According to r2SCAN+rVV10, the reaction Ta(NMe2)5 → Ta(NMe2)4* + NMe2* (with further changes of bonds; Ta(NMe2)5 = pentakis(dimethylamido)tantalum) on Cu$_2$O(100) with 5.6 bridging OH per 100 Å² (model for the native oxide on copper) (simulation cell cross-section 1.43 nm²) (remark: this method missed its lab check on barriers; the saddle may be that of another motion) has an activation barrier from the adsorbed state of 0.62 eV and an E$_{TS}$ − E(separated reactants) of -0.61 eV.
According to PBEsol + defect scattering theory, an Al antisite on the Zr site (Al$_{Zr}$) in AlZr (No. 63) (remark: not checked against measurements) has an isotropic average of the dilute-limit defect resistivity per at.% of 39.4 μΩ cm per at.%.
According to ωB97M-V//ωB97X-D3(BJ), gaseous WBr4⁻ (anion of: tungsten tetrabromide) has a spin multiplicity of the ground state of 4.
At the harmonic transition-state theory on r2SCAN+rVV10//rev-vdW-DF2 level, the reaction Ti(CH3CH(CH3)O)3(NH2)* → Ti(CH3CH(CH3)OH)(CH3CH(CH3)O)2(NH)* on N/Ti-terminated TiN(100) (remark: the same calculation in rev-vdW-DF2 missed its lab check on barriers; no saddle, and the path may rise further) shows a log10 k$_f$(200 °C) in s⁻¹ of -4.9, a log10 k$_f$(300 °C) in s⁻¹ of -1.5, a log10 k$_f$(400 °C) in s⁻¹ of 0.8 and a common logarithm of the rate constant of the back reaction in s⁻¹ at 300 °C of 13.1.
At the r2SCAN+rVV10 level, the band of the Hf-N stretch of N bonded to two C and Hf (mixed with the torsion of CH3 bonded to C; one mode per cell) at the reacting site after the step Hf(NEtMe)4 → Hf(NEtMe)3* + NEtMe* on bare α-quartz SiO2(0001), closed by siloxane bridges (supercell cross-section 1.4 nm²) (remark: the product may have lower forms) shows an avg. bond length (stretching bonds) of 2.053 Å, an interatomic force constant along the bond axis, from the Cartesian Hessian of 16.8 eV/Å² and a proportion of the band due to the named motion of 28 %.
According to HSE06-D3(BJ)//r2SCAN+rVV10, the reaction O-H* + (O)2MoCl3* → (O)3MoCl2* + HCl (later ligand exchange; following O-H* + MoCl5 → O-MoCl4* + HCl and then O-H* + O-MoCl4* → (O)2MoCl3* + HCl; the grafted Mo is bonded to two O and one OH of the surface) on hydroxylated α-Al$_2$O$_3$(0001) with 15.3 bridging OH/nm² (periodic surface cell, 1.37 nm²) (remark: not checked against measurements; the initial surface has a lower form) has a reaction energy with products at infinite separation of 0.81 eV and a ΔE(ads. products), pre-desorption reaction energy of 0.31 eV.
According to r2SCAN on r2SCAN+rVV10 geometries, a Si atom (bonded to 2 Cl, and to 3 Cu of the surface) of intact adsorbed SiCl2 on bare Cu(111) surface (coverage = 1.14/nm2) (remark: at best metastable, as a reacted form is lower) has a Q$_{Bader}$ of Si (ground state) of 1.54 e, a Bader charge of Si with the core hole (hole charge included) of 0.75 e and a gain in QTAIM electron population of the adsorbate due to the core hole (exaggerates the charge transfer) of 1.36.
At the HSE06 level, Ga substituting for Sn (Ga$_{Sn}$) in rutile stannic oxide (charge +1, spin 1, about C2v symmetry, nucleus: Sn with 6 O at 2.05 to 2.09 Å, 3.57 Å from the atom with the most spin, mean of 4 alike) (remark: the isotropic part lacks core polarization) shows an isotropic ¹¹⁹Sn hyperfine coupling constant A$_{iso}$ of 10.5 MHz and an axial component b of the tin-119 hyperfine tensor (A∥ = A$_{iso}$ + 2b) of -0.59 MHz.
At the rev-vdW-DF2 level, BF$_2$(ads) → BF(ads) + F(ads) on the Rh(211) surface (remark: this method missed its lab check) shows an activation barrier relative to the adsorbed reactant of 0.82 eV.
At the transition-state theory on CCSD(T)//PBE0-D3(BJ) level, the gas-phase reaction ZnI2 + H2S → ZnI(SH) + HI (remark: not checked against measurements; the saddle lies below the separated products; the barrier from the reactants' complex may be much higher) shows a log10 of the pseudo-first-order rate coefficient (s⁻¹) at 200 °C under 100 Pa of the co-reactant of -2.3, a log10 of the pseudo-first-order rate coefficient (s⁻¹) at 300 °C under 100 Pa of the co-reactant of -1.2 and a log10 of the pseudo-first-order rate coefficient (s⁻¹) at 400 °C under 100 Pa of the co-reactant of -0.4.
Experimentally, CInSc3 (Pm-3m) has a = 4.54 Å (powder). According to r²SCAN, antiperovskite CInSc$_3$ (No. 221) has a cell length a of 4.543 Å.
At the ωB97M-V//PBE0-D3(BJ) level, the gas-phase reaction Ru(dmap)3 → Ru(dmap)2 + dmap (dmap: 1-dimethylamino-2-propoxo) (remark: not checked against measurements; a ground state's spin is unsure) shows a bond dissociation energy at 298 K (as an enthalpy) of 276.4 kJ/mol, a G(products) − G(reactants) at 298 K and 1 bar of 201 kJ/mol, a G(products) − G(reactants) at 500 K and 1 bar of 151 kJ/mol and a G(products) − G(reactants) at 700 K and 1 bar of 101 kJ/mol.
According to r2SCAN+rVV10, an isolated slab with 5 metal-atom layers built from bulk P21/c ZrO$_2$ in the (111) orientation (after adsorption of 1 NH$_3$ per 49 Å² on each of the two surfaces) (remark: not checked against measurements) has a tensile surface stress along the 7.33 Å in-plane lattice vector (compression negative) of 4.20 N/m, a tension-positive surface stress at right angles to the cell's 7.33 Å side of 1.53 N/m and an absolute off-diagonal component of the surface stress tensor, with one axis along the 7.33 Å cell edge of 1.09 N/m.
At the ωB97M-V//ωB97X-D3(BJ) level, gaseous BH2I (name: iodoborane) shows a cation energy change on optimisation from the neutral molecule's geometry of -0.02 eV and an anion relaxation energy (E$_{relaxed}$ − E$_{neutral}$ geometry) of -0.14 eV.
According to optB86b-vdW on r2SCAN geometries, W substituting for Al (W$_{Al}$) in AlN$_2$Ti (No. 141) (chemically ordered alloy) (remark: not checked against measurements) has a solution energy of W relative to bulk W and bulk Al of 1.44 eV.
At the PBE0-D3(BJ)//ωB97X-D3(BJ) level, the gas-phase ion-pair formation e⁻ + SnCl4(thf) → SnCl4⁻ + THF⁺ + e⁻ (thf: tetrahydrofuran) (remark: not checked against measurements) shows a thermochemical onset at 0 K of 7.05 eV.
At the PBEsol (partly with r2SCAN force constants) + T-matrix and Boltzmann transport level, Pb substituting for Ga (Pb$_{Ga}$) in zinc blende gallium(III) arsenide (No. 216) (charge state +1, free-carrier scattering neglected, defect concentration 1 × 10²⁰ cm⁻³) (remark: the same calculation in r2SCAN missed its lab check on dopants that give free carriers; the defect's scattering is probably a little low; from a small supercell, whose images affect the defect strongly) shows a κ$_{lat}$ at 300 K with the defect modeled as a pure force-constant perturbation of 31.6 W/m-K.
According to ωB97M-V/SMD//B3LYP-D4, the intermediate in the aqueous oxidation of the Si-Si bond of SiH3-SiH3 (a cluster model of silicon) by H2O2 with F⁻ (3 further explicit waters, etchant at 1 mol/L, its parts already together, multistep oxidation; at this point: adduct) has a Wiberg bond index of the Si–Si bond to the leaving group of 0.95, an intrinsic atomic orbital (IAO) charge on the Si center of 0.51 e, a leaving-silicon IAO charge of 0.32 e and a Si-O Wiberg bond order (new bond) of 0.29.
According to r2SCAN+rVV10, a free-standing (101) slab of tetragonal (P42/nmc) HfO$_2$ with 5 cation layers (planes indexed using lattice constants 3.6, 3.6, 5.2 Å, surface oxygen replaced by NH, 4 on each face of the 45 Å² cell) (remark: not checked against measurements; it may have no barrier to the lower form; only metastable) has a surface energy γ (mean of both faces, relative to the crystal and free NH3 and H2O at 0 K) of 3.15 J/m^2, an energy measured from bulk monoclinic (P21/c) and reservoirs of free NH$_3$ and H$_2$O at 0 K of 1005.5 meV per cation, a formation energy per NH replacing one O of the pristine slab, using NH$_3$ and producing H$_2$O (negative if favorable) of 1.108 eV and a ΔE above the lowest-energy configuration found for the same film of 17 meV per cation.
According to r²SCAN, V_O defect in amorphous In-Ga-Zn oxide, In/Ga/Zn = 1/1/4 (model 2 (156 atoms/cell)) (remark: a learned potential made the glass; not checked against measurements; corrected for the glass's own relaxation) has an E$_m$ (long-range, from the deepest site), q = +2 of 1.35 eV.
According to B2GP-PLYP-D3(BJ)//ωB97X-D3(BJ), the dissociative attachment process e + MoF$_4$Cl$_2$ → F + MoF$_3$Cl$_2$⁻ in the gas phase (remark: not checked against measurements) has a thermochemical onset at 0 K of -0.23 eV.
According to ωB97X-D3(BJ), gaseous Nb(NH2)3 (name: triamidoniobium) has a net atomic charge of niobium in the Hirshfeld scheme of 0.61 e, a minimum Hirshfeld fragment charge q(NH₂) of one amido ligand of -0.22 e, a maximum amido ligand charge (Hirshfeld) of -0.19 e, a Hirshfeld spin population ρ$_{spin}$(Nb) of 1.84, a minimum Hirshfeld spin population on a single amido ligand of 0.04 and a highest Hirshfeld spin population of any NH2 group of 0.09.
According to r²SCAN, an intact O$_2$ molecule in the interstitial space of amorphous In–Ga–Zn oxide (In/Ga/Zn = 4/1/1) (void-adjacent site where it sits as triplet O$_2$ in charge state 0, neither O bonded to a metal) (remark: a learned potential made the glass; not checked against measurements, and a related check on crystals missed; one site in one model) has an effective electron correlation energy (U) of -0.17 eV.
At the transition-state theory on rev-vdW-DF2//r2SCAN+rVV10 level, the reaction SiH2Cl2 → SiH2Cl* + Cl* on pristine Si$_{0.5}$Ge$_{0.5}$(100) with tilted dimers in a p(2×2) arrangement (lateral cell area 1.22 nm², under 10 Pa of gas) (remark: this method missed its lab check on sticking probabilities; a by-product's leaving isn't counted; a lower path may exist; a lower, reacted state exists; one random arrangement of the alloy; the product can fall back, so it assumes a further step that takes 1 s) shows a log10 of the net turnover frequency in s⁻¹ at 150 °C, neglecting competing reactions of 1.7, a log10 of the net turnover frequency in s⁻¹ at 250 °C, neglecting competing reactions of 1.3, a log10 of the net turnover frequency in s⁻¹ at 350 °C, neglecting competing reactions of 0.4 and a log10 of the net turnover frequency in s⁻¹ at 450 °C, neglecting competing reactions of -1.2.
At the HSE06 level, a Ni interstitial defect (Ni$_{i}$) in gallium antimonide-I (remark: an unsure finite-size correction; a lower state may be missing; this method missed its lab check on levels) shows a 0–0 transition energy for electron capture starting from charge state +1 of 0.59 eV, a relaxation energy for electron capture in charge state +1 of 0.14 eV, a ⟨ħω⟩ (e⁻ capture, initial q = +1) of 21 meV, a lower bound to the Huang-Rhys S factor for electron capture at a centre in charge state +1 of 6.5, a classical NMP barrier (e⁻ capture, initial charge state +1) of 0.37 eV and a photoluminescence peak energy for radiative recombination of a conduction-band electron with the defect in charge state +1 of 0.45 eV.
At the RPBE on r2SCAN geometries level, dimolybdenum carbide (No. 60) shows a formation energy (against diamond) of -0.18 eV atom⁻¹.
According to r2SCAN+rVV10, the reaction SiH4(g) + Cl* → H* + SiH3Cl(g) (exchange with a surface group; the two bonds swap partners) at a surface Si atom on strained Si$_{0.75}$Ge$_{0.25}$(001)-(2×1):Cl, lattice-matched in plane to Si (strain −1.0%) (periodic surface cell, 2.36 nm²) (remark: not checked against measurements; includes a rearrangement after desorption; one random arrangement of the alloy) has a desorption energy of the gaseous product of -0.05 eV.
At the ωB97X-D3(BJ) level, the reactant complex of the gas-phase reaction HfCpCl3 + Si(NH2)4 → Hf(NHSi(NH2)3)Cl3 + CpH (singlet; second reactant: a molecular model of an amino group; surface modeled: silicon nitride) shows a S$_{rel}$ (298 K, 1 bar, separated reactants as zero) of -204.8 J/(mol K), a Hf···N separation in the additional bonding contact between the reactants of 2.37 Å, a Hf-N MBO (additional reactant–reactant bond) of 0.43 and a Hirshfeld fragment charge (first reactant) of -0.35 e.
At the DD-PBE0 on HSE06 geometries level, the vacancy-Li pair (Vac$_{Zn}$–Li$_{Zn}$) in wurtzite zinc(II) oxide (No. 186) (charge -2, spin 1/2, about C1 symmetry, nucleus: Zn with 4 O at 1.93 to 1.98 Å, 1.97 Å from the atom with the most spin) shows a zinc-67 nuclear quadrupole coupling constant (NQCC) of 9.75 MHz and an atomic spin population (Voronoi partitioning) of 0.008 electrons.
According to HSE06 on r2SCAN+rVV10 geometries, a 4-layer stack of WSe2 in AbA BaB AbA BaB stacking (sites lettered from the bottom, anions in capitals) (remark: not checked against measurements) has a calculated E$_{gap}$ of 1.64 eV.
At the LAK on r2SCAN geometries level, an O atom (bonded to 3 Ga; 3.00 Å from the defect) at an O vacancy holding two H (charge +2; as one H on metal and a hydroxyl; the missing O was bonded to 1 In, 2 Ga and 1 Zn; nearest metals Zn at 1.8 Å, In at 2.0 Å, Ga at 2.4 Å, Ga at 2.8 Å and Ga at 3.2 Å) in a-In–Ga–Zn–O with cation ratio In:Ga:Zn = 1:2:1 (remark: such values missed their lab check; a learned potential made the glass; includes a lasting rearrangement of the glass) shows a ¹⁷O C_Q of 4.08 MHz.
At the r2SCAN+rVV10 level, the etch step *RuOCl + *Cl → RuOCl2(g) (the Ru is an adatom, and takes Cl from the terrace) on Ru(0001) with 6.0 Cl per nm² on its terrace (1.01 nm² cell) (remark: the open-shell product is less sure) shows a ZPE(separated products) − ZPE(reactants) of -0.03 eV.